PET-OMat-S (machine-learned potential) predicts that V4W3 (I4/mmm, No. 139) (remark: without LO-TO splitting) has a maximum zone-center phonon frequency (no LO-TO splitting) of 291 cm-1. PBEsol predicts that Ag2HgSiS3Se (Cm) has an atomic volume of 22.4 Å³/atom. BEEF-vdW predicts that PtBr2 (Pa-3) (remark: doubtful: the cell is unstable against strain in DFT) has a C11 of -321.4 GPa, a C12 of 257.6 GPa and a C44 of -2.04 GPa. PBEsol predicts that CdHg3Zn3Te7 (R3m) (+1.2% biaxial strain in the (0001) plane) has an atomic volume of 32.1 Å³/atom. PBEsol gives ordered Hf0.25Zr0.75CoNiIn (P-43m, No. 215) a near-Fermi-level density of states (DOS, window half-width ≈ 0.4 eV) of 0.810 states/eV per atom, a spin polarisation near the Fermi level of -9.82 % and a highest spin moment of any atom of 0.617 μ_B. MACE-MPA-0 (machine-learned potential) gives HfV8Mo2W (P3m1, No. 156) (P = 2.5 GPa) an atomic volume of 14.5 Å³/atom. optB86b-vdW gives tetragonal CHN (P = 4 GPa) a CBM effective mass of 1.09 m0. PET-MAD-S 1.6 (machine-learned potential) predicts that CuIn3 (Pm-3m, No. 221) has an enthalpy of formation of 0.18 eV/atom. PET-OMAD-S (machine-learned potential) gives Nb5Al3C (P6_3/mcm, No. 193) a wavenumber of the lowest-lying optical phonon at the Brillouin zone centre (negative if imaginary) of 64.87 cm-1. WC predicts that MnBi2S4 (C2/m, No. 12) (FM state) has a magnetic moment of 0.71 μ_B/atom. HLE17 gives cubic perovskite strontium ferrate(IV) (Pm-3m, No. 221) (under biaxial strain of +2% in the (001) plane, other dimensions fixed) a near-Fermi-level density of states (DOS, window half-width ≈ 0.2 eV) of 0.261 states/eV per atom, a spin polarisation near the Fermi level of -11.07 % and a highest spin moment of any atom of 3.494 μ_B. In the lab, unstrained SrFeO3 (cubic perovskite, Pm-3m) shows an ordered moment of 2.7 μB (for Fe, spiral order, near-stoichiometric oxygen). AM05 predicts that CrFe5Al4 (P4/mmm, No. 123) (uniaxial strain ε = +2.25% along [001]) has a near-Fermi-level density of states (DOS, window half-width ≈ 0.2 eV) of 1.153 states/eV per atom, a spin polarisation near the Fermi level of -5.02 % and a highest spin moment of any atom of 0.734 μ_B. HSEsol gives ScIn4 (P21/m) a theoretical band-gap energy of 0.00 eV. HSE06+BSE predicts that SiN2 (Pa-3) (+2.4% uniaxial strain along [001]) has a refractive index at λ = 589 nm from the Bethe–Salpeter equation of 2.347. r²SCAN+rVV10 gives RuFeP4 (P2/m, No. 10) ((001)-plane biaxial strain: +1%) an atomic volume of 13.8 Å³/atom. PBEsol gives CoPdNi4 (C2/m, No. 12) (uniaxial strain ε = +1.5% along [100]) an atomic volume of 11.2 Å³/atom. PBEsol gives ZnTiN2 (P3m1) a wavenumber of the lowest-lying optical phonon at the Brillouin zone centre (negative if imaginary) of 75.19 cm-1. MACE-MPA-0 (machine-learned potential) predicts that CdSbTe2Cl (C2/m) has a B0 of 15 GPa. PET-MAD-S 1.6 (machine-learned potential) gives Na3AlF6 (I4/mmm) (remark: without LO-TO splitting) a maximum zone-center phonon frequency (no LO-TO splitting) of 619 cm-1. Experimentally, Na3AlF6 (P21/c) has a highest zone-centre phonon of 608 cm⁻¹ (powder, 295 K, ATR infrared). r2SCAN gives Ni3S (C2/m, No. 12) (sheared by +3.6% between the [010] and [100] axes) a near-Fermi-level density of states (DOS, window half-width ≈ 0.2 eV) of 0.923 states/eV per atom, an elastic strain energy of 2.597 meV per atom and a shear stress τ of 1.965 GPa. HSEsol+SOC gives W2PtAl3 (R-3m, No. 166) (fixed Ta2PtAl3 cell) a near-Fermi-level density of states (DOS, window half-width ≈ 0.2 eV) of 0.381 states/eV per atom. r2SCAN gives calcium metavanadate (CaV2O6) (C2/m, No. 12) (uniaxial strain ε = -1% along [010]) (remark: doubtful) a reciprocal of the direction-averaged inverse hole effective mass of 3.546 m0. PET-OMat-S (machine-learned potential) predicts that PtInPb (P4/nmm, No. 129) (remark: without LO-TO splitting) has a maximum zone-center phonon frequency (no LO-TO splitting) of 137 cm-1. PBEsol predicts that ordered HgS0.6Se0.4 (Cm, No. 8) (uniaxial strain ε = +1.6% along [010]) has an atomic volume of 26.9 Å³/atom. r2SCAN predicts that RuCu4Al5 (C2/m, No. 12) has a near-Fermi-level density of states (DOS, window half-width ≈ 0.2 eV) of 0.334 states/eV per atom, an arithmetic mean of the Voigt and Reuss shear moduli of 73.16 GPa, a polycrystalline Young's modulus (Hill) of 185.9 GPa, a polycrystalline Poisson's ratio ν (Hill average) of 0.271, a longitudinal acoustic velocity (polycrystalline average) of 6.318 km/s and a vt (polycrystal) of 3.543 km/s. PBEsol gives LaZnAl (P6_3mc, No. 186) a theoretical band-gap energy of 0.00 eV. HSE06 gives Mo3InC2 (P6_3/mmc, No. 194) an atomic volume of 13.0 Å³/atom. HSE06+D3 predicts that Bi4SeSTe4 (Pm) has an atomic volume of 32.5 Å³/atom. PBEsol predicts that Fe6NiPtN2 (I4/mmm, No. 139) has a magnetic moment of 1.56 μ_B/atom. SevenNet-0 (machine-learned potential) predicts that Y2NiAl4Ge2 (I4/mmm, No. 139) has a wavenumber of the lowest-lying optical phonon at the Brillouin zone centre (negative if imaginary) of 54.47 cm-1. PBEsol+DMFT gives ordered Mn2Ga0.5Al0.5 (Cmmm, No. 65) a max. long-lived d moment (PM state) of 0.445 μ_B, a max. instantaneous d moment of 2.040 μ_B and a quasiparticle mass enhancement of 1.548. r2SCAN gives MgCu2SiSSe3 (Cm, No. 8) (Cm configuration, 50% heteroatomic pairs) an enthalpy of formation of -0.67 eV/atom.